Simulation summary

At the DFT (r2SCAN) level, B₂AsBi (space group #160) (ε_[11-20] = +2%, uniaxial) shows an average volume per atom of 17 A^3/atom.

At the DFT (r2SCAN) level, RuCu₃Al₅ (space group #119) (ε_[100] = +1.2%, uniaxial) shows an average volume per atom of 16 A^3/atom.

Measurements on ZrSi (Cmcm) find a volume of 17.49 Å³/atom (diffraction). At the DFT (r2SCAN) level, ZrSi (space group #65) shows an average volume per atom of 18 A^3/atom.

At the DFT (r2SCAN) level, Ga₂Al₄P₅As (space group #156) shows an average volume per atom of 21 A^3/atom.

At the CHGNet 0.3.0 (machine-learned potential) level, Ag6AsPO8 (space group R3) shows an average volume per atom of 15 A^3/atom.

At the DFT (r2SCAN) level, Sr₃In₂O₆ (space group #139) ((001) in-plane biaxial strain of +0.75%) shows an average volume per atom of 16 A^3/atom.

At the WC level, SnC (space group #156) shows an average volume per atom of 16 A^3/atom.

At the PET-OMat-S (machine-learned potential) level, stannite-type Cu₂CdSnS₄ (ε_[110] = +0.5%, uniaxial) shows an average volume per atom of 22 A^3/atom.

At the DFT (PBEsol) level, WIr₅Al₄ (space group #123) shows an average volume per atom of 14 A^3/atom.

According to rVV10, HfZrS₂Se₂ (space group #8) has an average volume per atom of 24 A^3/atom.

At the DFT (PBEsol) level, MgY₂Ag (space group #99) shows an average volume per atom of 25 A^3/atom.

According to AM05, MoNiCuAl (space group #99) ((100) in-plane biaxial strain of +2%) has an average volume per atom of 13 A^3/atom.

At the rVV10 level, tetragonal CHN (space group #107) (at 2 gigapascals) shows an average volume per atom of 11 A^3/atom.

At the MACE-MPA-0 (machine-learned potential) level, La₂FeRhGe₄ (space group #38) ((010) in-plane biaxial strain of +1.5%) shows an average volume per atom of 21 A^3/atom.

At the DFT (PBEsol) level, U3RuRh2Sn3 (space group P-6) (+0.5% biaxial strain in the (0001) plane) shows an average volume per atom of 20 A^3/atom.

At the DFT (LDA) level, antifluorite Mg₂Ge shows an average volume per atom of 21 A^3/atom.

At the SOGGA level, Ti₆C (space group #162) shows an average volume per atom of 15 A^3/atom.

At the EAM (force field) level, PdCu₃Au (space group #8) shows an average volume per atom of 14 A^3/atom.

According to DFT (PBEsol), SrMnIn₃ (space group #221) (ε_[001] = +1%, uniaxial) has an average volume per atom of 26 A^3/atom.

In the lab, CrSn2 (Fddd) shows a volume of 19.68 Å³/atom (diffraction). According to PET-OMat-S (machine-learned potential), CrSn₂ (space group #180) has an average volume per atom of 22 A^3/atom.

At the EAM (force field) level, Mg₂PdAl (space group #123) (ε_[100] = -1.2%, uniaxial) shows an average volume per atom of 19 A^3/atom.

Experimentally, Cs2AgBiCl6 (Fm-3m) has a volume of 31.43 Å³/atom (293 K, diffraction). According to DFT (PBEsol), Cs2AgBiCl6 (space group P4/mmm) (P4/mmm order with 33% unlike pairs) has an average volume per atom of 31 A^3/atom.

At the PET-OMat-S+D3(BJ) (machine-learned potential) level, Mg₂CdZnTe₄ (space group #25) shows an average volume per atom of 32 A^3/atom.

Measurements on C6H10O3 (P32) at ambient pressure find a volume of 8.81 Å³/atom (180 K, diffraction). According to HSE06+D3(BJ), C₆H₁₀O₃ (space group #145) (at 4 gigapascals) has an average volume per atom of 7 A^3/atom.

At the rVV10 level, ZnY₂GeN₄ (space group #121) shows an average volume per atom of 15 A^3/atom.

At the hybrid DFT (HSE06) level, Cd5Se4Te (space group R3m) (+1% biaxial strain in the (11-20) plane) shows an average volume per atom of 31 A^3/atom.

At the DFT (LDA) level, Fe₃CoPdNi (space group #156) shows an average volume per atom of 11 A^3/atom.

According to DFT (r2SCAN), TiNb₂Ru₄Al (space group #166) ((0001) in-plane biaxial strain of +2%) has an average volume per atom of 15 A^3/atom.

According to Stillinger-Weber (force field), CdHg₃STe₃ (space group #38) ((001) in-plane biaxial strain of +2%) has an average volume per atom of 32 A^3/atom.

According to DFT (PBEsol), Cs₂Tl₂NiPdSe₄ (space group #25) has an average volume per atom of 28 A^3/atom.

At the r²SCAN+SOC level, Ba₂Ga₃Al₄Ge (space group #115) ((001) in-plane biaxial strain of +3%) shows an average volume per atom of 24 A^3/atom.

Experimentally, CH4N2S (Pnma) has a volume of 11.27 Å³/atom (diffraction). According to PET-OMat-S+D3(BJ) (machine-learned potential), thiourea (CH4N2S) (space group Pnma) has an average volume per atom of 10 A^3/atom.